With DFT (LDA), we obtain for the (112̄0) hexagonal SrAlGe surface [P6̄m2] (8.7 Å thick film) a calculated band gap of 0.0 eV. Experiment gives bulk SrAlGe (P-6m2) a band gap of 0 eV (a metal, no gap).
Calculations on the (112̄0) trigonal strontium disilicide surface [P3̄m1] (9.9 Å thick film) with DFT-PBEsol yield a calculated band gap of 0.0 eV. In experiments on bulk SrSi2 (P4332), the band gap is 0.04 eV (polycrystal, electrical transport).
With DFT-PBE, we obtain for the (0001) hexagonal Li₂MgPb surface [P6₃/mmc] (13.0 Å thick film) a calculated band gap of 0.0 eV.
With DFT-PBEsol, we obtain for the (110) facet of vacancy-ordered double perovskite cesium hexachlorotungstate(IV) (10.7 Å thick film) a calculated band gap of 0.0 eV.
Calculations on the (11-20) surface of AuGaTe2 [R3m] (4.5 Å film) with DFT-PBEsol yield a calculated band gap of 1.5 eV.
Calculations on beta-silicon nitride [P6₃/m] with HSE03 yield a calculated band gap of 5.5 eV. In the lab, Si3N4 (amorphous) shows a band gap of 5.0 eV (stoichiometric).
Calculations on the (112̄0) trigonal FePtNi surface [P3m1] (5.3 Å thick film) with DFT (r2SCAN) yield a calculated band gap of 0.0 eV.
Calculations on LaLuAl2O6 [Imm2] with HSE06@PBE yield a calculated band gap of 6.4 eV.
Calculations on trigonal Al₃P₂As [P3m1] with HSE06@PBE yield a calculated band gap of 2.0 eV.
Calculations on CaZn2As2 [P-3m1] with HSE06@PBE yield a calculated band gap of 1.1 eV.
With PBE0, we obtain for Ga6TeS2Se3 [P321] a calculated band gap of 2.6 eV.
Calculations on orthorhombic La₂Pt₃AuSi₄ [Amm2] with DFT-PBEsol yield a calculated band gap of 0.0 eV.
Calculations on the (111) surface of α′-Ag3In [Pm-3m] (4.8 Å film) with DFT-PBEsol yield a calculated band gap of 0.0 eV.
Calculations on a sheet of Th2SeS5 [Pm] (2 layers) with HSEsol yield a calculated band gap of 2.6 eV.
Calculations on the (010) surface of InGa4P3As2 [Cm] (7.9 Å film) with HSE06@PBE yield a calculated band gap of 1.8 eV.
Calculations on the (112̄0) wurtzite gallium phosphide surface (7.7 Å thick film) with DFT-PBEsol yield a calculated band gap of 1.7 eV. Measurements on GaP (P63mc) find a band gap of 2.19 eV (nanostructure, film, 10 K, photoluminescence excitation).
Calculations on orthorhombic tantalum pentoxide [Pbam] with PBE0 yield a calculated band gap of 5.3 eV. In experiments on Ta2O5 (phase not stated), the band gap is 3.9 eV.
With r2SCAN+D3(BJ), we obtain for In2AlAs3 [Pm] a calculated band gap of 0.8 eV.
Calculations on the (100) tetragonal zirconia surface [P4₂/nmc] (7.2 Å thick film) with HSE06@PBE yield a calculated band gap of 5.4 eV. Experimentally, bulk ZrO2 (tetragonal, P42/nmc) has a band gap of 5.8 eV.
With HSE06@PBE, we obtain for tetragonal ordered Sn₀.₇₅Ge₀.₂₅O₂ [I4̄2m] a calculated band gap of 2.6 eV.
With DFT (r2SCAN), we obtain for trigonal CaCd₂P₂ [P3̄m1] a calculated band gap of 1.3 eV. In experiments on it, the band gap is 1.58 eV (powder, photoluminescence).
Calculations on a sheet of InGaSe3 [R3m] (1 layer) with PBE+D4 yield a calculated band gap of 0.5 eV.
With DFT (r2SCAN), we obtain for the (110) tetragonal lanthanum vanadate surface [I4₁/amd] (5.3 Å thick film) a calculated band gap of 3.7 eV. Experimentally, LaVO4 (P21/c) has an optical gap of 3.4 eV (roughly, from a Tauc plot that assumes an indirect gap, at room temperature, by diffuse reflectance, on a polycrystal).
With hybrid DFT (HSE06), we obtain for orthorhombic ordered In₀.₅Ga₀.₅As₀.₅P₀.₅ [I2₁2₁2₁] a calculated band gap of 1.3 eV.
With hybrid DFT (HSE06), we obtain for monoclinic SnSi₂O₆ [C2] a calculated band gap of 5.1 eV.
With DFT-PBEsol, we obtain for Y2AlN3 [Immm] a calculated band gap of 0.6 eV.
With hybrid DFT (HSE06), we obtain for the (112̄0) rhombohedral AlBAsSb surface [R3m] (3.9 Å thick film) a calculated band gap of 2.0 eV.
Calculations on In3AlO6 [Cm] with HSE06@PBE yield a calculated band gap of 2.6 eV.
With DFT (LDA), we obtain for the (100) PbFCl-type yttrium oxychloride surface (5.9 Å thick film) a calculated band gap of 3.2 eV.
With DFT (r2SCAN), we obtain for cubic CaMgGe [F4̄3m] a calculated band gap of 0.9 eV.
Calculations on the (112̄0) rhombohedral BeTiCTe surface [R3m] (5.0 Å thick film) with DFT-PBEsol (remark: doubtful: the cells may differ in a second way, such as a distortion that only some of them made, so their differences needn't come from the stated change) yield a calculated band gap of 0.2 eV.
Calculations on the (101̄0) hexagonal ordered Ge₀.₇₅Si₀.₂₅ surface [P6₃mc] (13.9-Å-thick slab passivated with hydrogen) with DFT (r2SCAN) yield a calculated band gap of 0.9 eV.